Calculated properties

In experiments on MgGeO3 (Pbca), the optical gap is 5.68 eV (polycrystal, 295 K, diffuse reflectance). ilmenite-type magnesium metagermanate (space group R-3, No. 148) was studied in HSE06, where its theoretical max. energy gap near E<sub>F</sub> equals 5.789 eV and its theoretical electronic gap between occupied and empty levels equals 5.789 eV.
Within r2SCAN+D3(BJ), Ca at the Y position (Ca<sub>Y</sub>) in tetragonal double perovskite barium yttrium tantalate (1 of 4 replaced) is found to have a substitutional energy of 4.2 eV.
ordered Sr<sub>0.5</sub>Ca<sub>0.5</sub>AgO<sub>2</sub> (space group P-1, No. 2) was studied in r2SCAN, where its formation energy from the elements equals -1.7 eV per atom.
Experiment gives InNaSi2O6 (C2/c) a volume of 11.59 Å³/atom (diffraction). Within HSE06, InNaSi<sub>2</sub>O<sub>6</sub> (space group C2/c, No. 15) is found to have an atomic volume of 12 A^3/atom.
NbV2W9 (space group Immm) was studied in PBEsol, where its bulk modulus equals 291 GPa.
Within HISS, the (010) facet of ordered Cd<sub>0.75</sub>Zn<sub>0.25</sub>S<sub>0.75</sub>Te<sub>0.25</sub> (space group Cm, No. 8) (thickness t = 8.3 Å) is found to have an electron affinity χ of 3.6 eV.
Ta at the W position (Ta<sub>W</sub>) (site 2 of 3) in ordered W<sub>0.75</sub>Mo<sub>0.25</sub>Se<sub>0.75</sub>Te<sub>1.25</sub> (space group Cm, No. 8) (1 of 6 replaced) was studied in PBEsol, where its theoretical max. energy gap near E<sub>F</sub> equals 0.537 eV and its theoretical electronic gap between occupied and empty levels equals 0.000 eV.
Within r2SCAN, Cu<sub>2</sub>NiRu (space group R3m, No. 160) is found to have a Fermi velocity averaged over the Fermi surface of 3.566 10⁵ m/s, a Hill-averaged shear modulus G<sub>H</sub> of 83.83 GPa, a Hill Young's modulus E<sub>H</sub> of 221.8 GPa, a C<sub>11</sub> of 357.9 GPa, a C<sub>12</sub> of 162.1 GPa and a C<sub>13</sub> of 124.4 GPa.
Hg substituting for Cd in wurtzite-stannite Cu2CdGeS4 (space group Pmn21) (12.5% Hg) was studied in HSE06, where its a equals 7.738 Å, its unit cell dimension b equals 6.592 Å, its length of lattice vector c equals 6.325 Å, its average distance from the dopant site to its 4 nearest neighbors equals 2.563 Å and its relative variation of the volume per atom equals 0.086 %.
Neutral antisite Te on the Se sublattice (Te<sub>Se</sub>) (site 1 of 3) in Pt<sub>3</sub>SSe<sub>3</sub>Te<sub>2</sub> (space group Cm, No. 8) (27-site supercell) was studied in r2SCAN+D3(BJ), where its density of electronic states g(E) within roughly 0.4 eV on either side of the Fermi level equals 0.232 states/eV per atom.
The (010) facet of iron(II) tantalate (space group C2/m, No. 12) (thickness t = 5.6 Å) was studied in r2SCAN, where its average nearest-neighbor distance equals 1.883 Å, its film thickness (nucleus to nucleus) equals 4.503 Å and its shortest interatomic distance d<sub>min</sub> equals 1.768 Å.
The (10-10) surface of Ba3Se2Po (space group P-3m1) (12.3 Å film) was studied in r2SCAN, where its theoretical E<sub>g</sub> equals 1.4 eV.
Pt<sub>2</sub>Y<sub>7</sub>Se<sub>2</sub> (space group Imm2, No. 44) was studied in r2SCAN, where its formation energy from the elements equals -1.3 eV per atom.
The (10-11) surface of V4C3 (space group R-3m) (7.5 Å film) was studied in PBEsol, where its E<sub>surf</sub> equals 3.8 J/m^2.
TaTiNi10 (space group C2/m) was studied in PBEsol, where its bulk modulus equals 229 GPa.
The (11-20) facet of ordered PbSe<sub>0.5</sub>Te<sub>0.5</sub> (space group R3m, No. 160) (thickness t = 4.3 Å) was studied in SOGGA, where its ionization potential (IP) equals 4.7 eV.